Task: estimate the r2SCAN result for orthorhombic HfZrTi<sub>2</sub>Si<sub>4</sub> [Pmmm] (under 6 GPa).
Answer: lattice constant a 3.723 Å, lattice constant b 4.310 Å, lattice constant c 7.666 Å, density 6.451 g/cm³, mean distance to the nearest neighbour 2.666 Å and shortest distance from Hf to its first shell of neighbours 2.661 Å

Q: What does PBEsol give for In2CS [P3m1] (+2% biaxial strain in the (0001) plane)?
A: The lattice constant a is 3.866 Å, the lattice constant c is 6.558 Å, the density is 5.354 g/cm³, the mean distance to the nearest neighbour is 2.287 Å, the shortest distance from S to its first shell of neighbours is 2.566 Å and the longest distance from S to its first shell of neighbours is 2.740 Å.

Q: What does LDA give for Hf2ZrNbS8 [P-42m] (at 5 GPa)?
A: The lattice constant a is 6.012 Å, the lattice constant c is 6.067 Å, the density is 6.039 g/cm³, the mean distance to the nearest neighbour is 2.440 Å and the mean distance from the Nb site to its 4 nearest neighbours is 2.351 Å.

Q: What does PBE give for hexagonal Zn<sub>2</sub>InGaO<sub>5</sub> [P6<sub>3</sub>/mmc]?
A: The lattice constant a is 3.351 Å, the lattice constant c is 22.71 Å, the density is 5.944 g/cm³, the mean distance to the nearest neighbour is 2.003 Å, the shortest distance from Zn to its first shell of neighbours is 1.988 Å and the longest distance from Zn to its first shell of neighbours is 2.027 Å.
Experimentally, Zn2InGaO5 (P63/mmc) has a = 3.291, c = 22.485 Å (single crystal, single-crystal XRD).

Task: estimate the PBEsol result for Pd3Nb2Se8 [Pbam] (at 3 GPa).
Answer: lattice constant a 10.21 Å, lattice constant b 14.78 Å, lattice constant c 3.499 Å, density 7.146 g/cm³, mean distance to the nearest neighbour 2.458 Å and shortest distance from Pd to its first shell of neighbours 2.395 Å

Task: estimate the PBEsol result for monoclinic Cs<sub>2</sub>LiGaH<sub>4</sub>F<sub>2</sub> [C2/m] (ε_[001] = -1%, uniaxial).
Answer: lattice constant a 10.62 Å, lattice constant b 6.027 Å, lattice constant c 4.908 Å, density 4.064 g/cm³, mean distance to the nearest neighbour 2.048 Å and shortest distance from H to its first shell of neighbours 1.722 Å

Q: What does PBEsol give for AlB2-type YB<sub>2</sub> (ε_[1-100] = -1.5%, uniaxial)?
A: The lattice constant a is 3.236 Å, the lattice constant c is 3.830 Å, the density is 5.241 g/cm³, the mean distance to the nearest neighbour is 2.127 Å, the shortest distance from B to its first shell of neighbours is 1.854 Å and the longest distance from B to its first shell of neighbours is 1.887 Å.
In experiments on unstrained YB2 (AlB2 type, P6/mmm), the density is 5.07 g/cm³ (X-ray density). In experiments on unstrained YB2 (P6/mmm), a = 3.304, c = 3.846 Å (diffraction).

Q: What does PBE+U give for monoclinic Pd<sub>2</sub>V<sub>4</sub>O<sub>9</sub>F<sub>2</sub> [C2/m]?
A: The lattice constant a is 14.72 Å, the lattice constant b is 3.536 Å, the lattice constant c is 10.18 Å and the β of the conventional cell is 129.3 °.

Task: estimate the r2SCAN result for Sn3Si [P-4m2] (+0.8% uniaxial strain along [110]).
Answer: lattice constant a 4.450 Å, lattice constant c 6.300 Å, density 5.115 g/cm³, mean distance to the nearest neighbour 2.690 Å, shortest distance from Si to its first shell of neighbours 2.652 Å and longest distance from Si to its first shell of neighbours 2.652 Å

Q: What does PBE give for orthorhombic MnCo<sub>2</sub>Ni [Pmma] (ε_[010] = +1%, uniaxial)?
A: The lattice constant a is 4.964 Å, the lattice constant b is 3.574 Å, the lattice constant c is 4.988 Å, the density is 8.687 g/cm³, the mean distance to the nearest neighbour is 2.472 Å and the shortest distance from Mn to its first shell of neighbours is 2.462 Å.

Q: What does PBE give for tetragonal Ca<sub>2</sub>FeMoBi<sub>4</sub> [P-4m2] (under 6 GPa)?
A: The lattice constant a is 4.324 Å, the lattice constant c is 10.26 Å, the density is 9.239 g/cm³, the mean distance to the nearest neighbour is 2.948 Å, the shortest distance from Mo to its first shell of neighbours is 2.778 Å and the longest distance from Mo to its first shell of neighbours is 3.058 Å.

Q: What does PBE give for monoclinic Sn<sub>2</sub>Pb<sub>3</sub>Si<sub>3</sub> [Pm] (biaxial ε<sub>∥</sub> = -1.6%, (001) plane)?
A: The lattice constant a is 7.508 Å, the lattice constant b is 3.912 Å, the lattice constant c is 8.530 Å, the density is 6.252 g/cm³, the mean distance to the nearest neighbour is 2.587 Å and the shortest distance from Si to its first shell of neighbours is 2.349 Å.

Task: estimate the PBE result for tetragonal BiPb<sub>2</sub>TaO<sub>6</sub> [P4/mmm] (under 12 GPa).
Answer: lattice constant a 4.152 Å, lattice constant c 8.338 Å, density 10.40 g/cm³, mean distance to the nearest neighbour 2.200 Å and mean distance from the Bi site to its 6 nearest neighbours 2.133 Å

Task: estimate the PBEsol result for orthorhombic InGa<sub>6</sub>Sb<sub>7</sub> [Imm2] (ε_[010] = +0.75%, uniaxial).
Answer: lattice constant a 4.366 Å, lattice constant b 30.79 Å, lattice constant c 6.142 Å, density 5.574 g/cm³, mean distance to the nearest neighbour 2.663 Å and shortest distance from Sb to its first shell of neighbours 2.649 Å

Task: estimate the r2SCAN result for Cd3ZnTe4 [Cmmm].
Answer: lattice constant a 8.626 Å, lattice constant b 12.00 Å, lattice constant c 4.272 Å, density 6.858 g/cm³ and mean distance to the nearest neighbour 2.845 Å

Task: estimate the PBE+D3(BJ) result for SeS2 [C2] (at 2 GPa).
Answer: lattice constant a 6.794 Å, lattice constant b 4.023 Å, lattice constant c 9.362 Å, density 3.715 g/cm³, mean distance to the nearest neighbour 2.146 Å and shortest distance from Se to its first shell of neighbours 2.289 Å

Task: estimate the PBE result for Ca3Fe2Zn2P4 [C2/m].
Answer: lattice constant a 6.850 Å, lattice constant b 3.978 Å, lattice constant c 15.36 Å and β of the conventional cell 90.10 °

Task: estimate the PBE result for rhombohedral MgZn<sub>5</sub>O<sub>6</sub> [R3] (biaxial ε<sub>∥</sub> = +2%, (0001) plane).
Answer: lattice constant a 5.808 Å, lattice constant c 15.54 Å, density 4.907 g/cm³, mean distance to the nearest neighbour 2.013 Å, shortest distance from O to its first shell of neighbours 2.001 Å and longest distance from O to its first shell of neighbours 2.035 Å

Task: estimate the PBEsol result for TaNbCN [P-6m2] (+1% biaxial strain in the (0001) plane).
Answer: lattice constant a 3.007 Å, lattice constant c 11.37 Å, density 11.18 g/cm³, mean distance to the nearest neighbour 2.223 Å, shortest distance from Nb to its first shell of neighbours 2.223 Å and longest distance from Nb to its first shell of neighbours 2.270 Å

Task: estimate the PBE result for rutile VO<sub>2</sub> (FM).
Answer: lattice constant a 4.586 Å, lattice constant c 2.840 Å, density 4.612 g/cm³ and mean distance to the nearest neighbour 1.923 Å
Measurements on VO2 (C4 (rutile type), P42/mnm) find a density of 4.65 g/cm³. Measurements on VO2 (rutile, P42/mnm) find a = 4.55, c = 2.86 Å (high-temperature phase, above 68 C).

Task: estimate the r2SCAN result for Ga3Al3P4As2 [Pmm2].
Answer: lattice constant a 3.913 Å, lattice constant b 3.913 Å, lattice constant c 16.58 Å, density 3.689 g/cm³ and mean distance to the nearest neighbour 2.385 Å

Q: What does PBEsol give for monoclinic RbLiF<sub>2</sub> [C2/c] (ε_[100] = +2%, uniaxial)?
A: The lattice constant a is 5.903 Å, the lattice constant b is 11.06 Å, the lattice constant c is 7.733 Å, the density is 3.451 g/cm³, the mean distance to the nearest neighbour is 2.075 Å and the shortest distance from Li to its first shell of neighbours is 1.819 Å.
As measured, RbLiF2 (C2/c) has a = 5.83, b = 11.16, c = 7.86 Å (diffraction, on the paper's own axes).

Q: What does PBE give for rhombohedral PtNi<sub>2</sub>TeO<sub>6</sub> [R3]?
A: The lattice constant a is 5.345 Å, the lattice constant c is 14.01 Å, the density is 7.706 g/cm³, the mean distance to the nearest neighbour is 2.069 Å, the shortest distance from Ni to its first shell of neighbours is 2.058 Å and the longest distance from Ni to its first shell of neighbours is 2.153 Å.

Q: What does PBEsol give for NbP [I41md] (-1% uniaxial strain along [001])?
A: The lattice constant a is 3.328 Å, the lattice constant c is 11.17 Å, the density is 6.652 g/cm³, the mean distance to the nearest neighbour is 2.512 Å, the shortest distance from Nb to its first shell of neighbours is 2.512 Å and the longest distance from Nb to its first shell of neighbours is 2.523 Å.
In experiments on unstrained NbP (NbP type, room-temperature phase, I41md), a = 3.325, c = 11.38 Å. In experiments on unstrained NbP (tetragonal, I41md), the density is 6.5 g/cm³ (298 K).